Crystal	Symmetry	System	observed	Method	Remark	Result
C₅H₅Br₂N	Pca2₁	at a pressure of 3 GPa	C5H5Br2N (Pca21) at ambient pressure: volume = 13.59 Å³/atom (293 K, diffraction)	r²SCAN+rVV10	-	V/N 11 Å³ per atom
Zn₂PbO₃	Immm	at a pressure of 2.5 GPa	-	TASK	-	electron band mass 0.82 m_e
C10H6S2	P-1	-	-	DSH	-	theoretical electronic band gap 4.5 eV
PbZrO3	R-3	+1.5% uniaxial strain along [0001], other dimensions held	-	DFT-HSE06	doubtful: it relaxed to a cell whose proportions differ from the given one's by over 8%	theoretical electronic band gap 4.0 eV
Mn₃Ge	Pm-3m	-	Mn3Ge (D0_19, P63/mmc): ordered moment = 2.4 μB (for Mn, 77 K, composition Mn3.4Ge)	TM	-	DOS near E_F (about ±0.2 eV) 1.027 states/eV per atom; mean carrier speed at the Fermi energy 2.088 10⁵ m/s; near-E_F spin polarization 47.73 %; maximum local spin moment 1.782 μ_B
Zr4BN3	Pm-3m	at 8 GPa	-	DFT-HSE06	-	theoretical electronic band gap 0.0 eV
Na2Co2O3F2	C2	-	-	PBE+U	-	V/N 15 Å³ per atom
MgCd3S2Se2	R3m	-	-	PBE0	-	theoretical lowest direct band-gap energy E_dir 2.555 eV
GdLaO3	P63/mmc	-	-	DFT-r2SCAN	-	electron band mass 0.48 m_e
D019 Ir₃Mo	-	+1.5% uniaxial deformation along [1-100]	unstrained Ir3Mo (P63/mmc): volume = 14.29 Å³/atom (diffraction)	DFT-HSE06	-	V/N 14 Å³ per atom
HgTlN3O6	R3	-	a = 7.73 Å (powder X-ray diffraction)	DFT-HSE06	-	lattice constant a 7.840 Å; c 9.463 Å; ρ_calc 5.371 g/cm^3; mean distance to the closest neighbouring atom 1.516 Å
NbHfBa₂O₆	Fm-3m	-	-	PBEsol+DMFT	-	theoretical electronic band gap 0.0 eV
ScAl2Ga6	P6/mmm	-	-	DFT (LDA)	-	enthalpy of formation -0.1 eV/atom
GaTlZnSe₂Te₂	C2	at the lattice parameters of ZnInGaSe₂Te₂	-	DFT-PBEsol	-	Debye temperature (elastic) 184.3 K
Y4AuHg	P4/mmm	-	-	DFT-PBEsol	-	DOS near E_F (about ±0.2 eV) 1.715 states/eV per atom; Hill shear modulus 23.35 GPa; Young's modulus (Voigt–Reuss–Hill average) 61.76 GPa; elastic stiffness constant C11 89.36 GPa; elastic stiffness constant C12 50.67 GPa; elastic stiffness constant C13 47.69 GPa
CsNa₄H₅	R-3m	-	-	DFT-HSE06	-	theoretical electronic band gap 3.1 eV